First-principles data

Crystal & Symmetry & Case & Theory & Remark & Result & experiment \\
\hline
BaPdCl4 & Pbcn & substitutional Ag on the Pd site, 1 in 4 & hybrid DFT (HSE06) & - & calculated largest spacing between adjacent energy levels near the Fermi level 2.244 eV; calculated energy separation between the highest filled and lowest empty states 1.656 eV; cell spin magnetic moment 1 μB; highest spin magnetic moment among all atomic sites 0.401 μB & - \\
antifluorite Na2Se & Fm-3m & - & DFT-LDA & - & calculated largest spacing between adjacent energy levels near the Fermi level 1.890 eV; calculated energy separation between the highest filled and lowest empty states 1.890 eV & - \\
K3NaCu2As2 & Pm & neutral As interstitial, 32-atom cell & hybrid DFT (HSE06) & - & calculated largest spacing between adjacent energy levels near the Fermi level 0.895 eV; calculated energy separation between the highest filled and lowest empty states 0.000 eV; cell spin magnetic moment 1 μB; highest spin magnetic moment among all atomic sites 0.194 μB & - \\
orthorhombic CaHfO3 & - & - & hybrid DFT (HSE06) & - & calculated largest spacing between adjacent energy levels near the Fermi level 6.148 eV; calculated energy separation between the highest filled and lowest empty states 6.148 eV & - \\
SrIn2SnO6 & R3 & - & DD-PBE0 & - & calculated largest spacing between adjacent energy levels near the Fermi level 3.658 eV; calculated energy separation between the highest filled and lowest empty states 3.658 eV & - \\
MoGa3 & P42/mnm & substitutional Al on the Ga site (3-fold site), 1 in 24 & hybrid DFT (HSE06) & - & calculated largest spacing between adjacent energy levels near the Fermi level 0.488 eV; calculated energy separation between the highest filled and lowest empty states 0.488 eV & - \\
MgNiO3 & R-3 & neutral Mg on the Ni site, 40-atom cell & hybrid DFT (HSE06) & - & calculated largest spacing between adjacent energy levels near the Fermi level 1.995 eV; calculated energy separation between the highest filled and lowest empty states 0.368 eV; cell spin magnetic moment 2 μB; highest spin magnetic moment among all atomic sites 0.422 μB & - \\
Ca2Al2Se5 & P-3m1 & substitutional P on the Se site (6-fold site), 1 in 20 & DD-r2SCANH & doubtful: the k-mesh, or the interpolation on it, may be too coarse & calculated largest spacing between adjacent energy levels near the Fermi level 1.425 eV; cell spin magnetic moment 0.000 μB; highest spin magnetic moment among all atomic sites 0.000 μB & - \\
K3Au3As2 & R-3m & neutral K on the Au site, 32-atom cell & sX-LDA & - & calculated largest spacing between adjacent energy levels near the Fermi level 0.551 eV; calculated energy separation between the highest filled and lowest empty states 0.551 eV & - \\
MgSc6SnN8 & P-42m & substitutional Bi on the Sn site, 1 in 4 & hybrid DFT (HSE06) & - & calculated largest spacing between adjacent energy levels near the Fermi level 1.084 eV; calculated energy separation between the highest filled and lowest empty states 0.895 eV; cell spin magnetic moment 1 μB; highest spin magnetic moment among all atomic sites 0.177 μB & - \\
Hg3Zn3S4Se2 & Pmm2 & neutral S on the Se site (next to 4 Hg), 24-atom cell & hybrid DFT (HSE06) & - & calculated largest spacing between adjacent energy levels near the Fermi level 1.068 eV; calculated energy separation between the highest filled and lowest empty states 1.068 eV & - \\
Ge3Si2C3 & Fmm2 & - & TASK & - & calculated largest spacing between adjacent energy levels near the Fermi level 0.626 eV; calculated energy separation between the highest filled and lowest empty states 0.626 eV & - \\
ScAlNb2O8 & Cm & substitutional S on the O site (site 5 of 8), 1 in 32 & hybrid DFT (HSE06) & - & calculated largest spacing between adjacent energy levels near the Fermi level 3.601 eV; calculated energy separation between the highest filled and lowest empty states 3.601 eV & - \\
beta-SeO2 & Pmc21 & substitutional Ti on the Se site (site 2 of 2), 1 in 8 & PBEsol0 & - & calculated largest spacing between adjacent energy levels near the Fermi level 5.176 eV; calculated energy separation between the highest filled and lowest empty states 5.176 eV & - \\
Th3N4 & R-3m & neutral N interstitial, 28-atom cell & DD-PBE0 & - & calculated largest spacing between adjacent energy levels near the Fermi level 1.644 eV; calculated energy separation between the highest filled and lowest empty states 0.000 eV; cell spin magnetic moment 1 μB; highest spin magnetic moment among all atomic sites 0.199 μB & undoped Th3N4 (R-3m): band gap 1.7 eV \\
CaMnOS & Cmc21 & neutral vacant S site, 32-atom cell & hybrid DFT (HSE06) & not the ground state & calculated largest spacing between adjacent energy levels near the Fermi level 1.861 eV; calculated energy separation between the highest filled and lowest empty states 1.861 eV; cell spin magnetic moment 40 μB; highest spin magnetic moment among all atomic sites 4.211 μB & - \\